Calculated properties

LiBO2 [P21/c], -0.5% biaxial strain in the (001) plane / HSE06@PBE / computed energy gap: 7.47 eV [measured: unstrained LiBO2 (P21/c): optical gap 7.56 eV (vacuum-UV transmission cutoff)]